Simulation summary

In experiments on BaSrTi2O6 (alloy, Pm-3m), the smallest direct gap is 3.96 eV (film, optical transmittance). According to WC, BST50 (BaSrTi2O6) in Amm2, orthorhombic has a calculated minimum direct band gap of 2.316 eV. At the DFT-PBEsol level, Sr2HfZrO6 in Pmm2 shows a conduction-band effective mass of 0.57 m₀.